Compound, Space group, System, Theory, Volume [Å³ per atom], observed
W2Cu, P-3m1, -, SevenNet-0 (machine-learned potential), 15.0, -
SrZrO3, #167, -, WC, 13.8, SrZrO3 (Pnma): volume = 13.79 Å³/atom (diffraction)
ordered Ta0.5Nb0.5Ti0.5Hf1.5Si2, #6, -, r2SCAN meta-GGA, 16.7, -
ordered Sn0.125Ge0.25Si0.625, #111, under uniaxial strain of +2% in the [001] direction, r2SCAN meta-GGA, 22.6, -
PbGeTe4, #97, -, r2SCAN meta-GGA, 31.3, -
BeCdSe2, #8, under 1.5 GPa, r2SCAN meta-GGA, 21.8, -
BaMgCu2P2, #164, +0.5% biaxial strain parallel to (11-20), HSE06 hybrid DFT, 19.0, -
TaW5, #65, under 6 GPa, r2SCAN+D3(BJ), 15.7, -
Cd3SbBr2Cl, #6, -, MACE-MPA-0 (machine-learned potential), 39.6, -
Sc2ZnAl, Fm-3m, -, PET-OMat-S (machine-learned potential), 19.2, -
SiP, #164, -, optB88-vdW, 21.2, "SiP (Cmc21): volume = 20.64 Å³/atom (293 K, diffraction)"
In2AlGa3P4Sb2, #8, -, HSE06 hybrid DFT, 24.9, -
ScZrZn2, #123, -, SevenNet-0 (machine-learned potential), 18.9, -
V2AlC MAX phase, #194, under uniaxial strain of +4.5% in the [1-100] direction, HISS, 11.6, -
GeSSe, #24, -, r2SCAN meta-GGA, 26.2, -
YTl2BiSe3S, Pm, -, SevenNet-0 (machine-learned potential), 29.5, -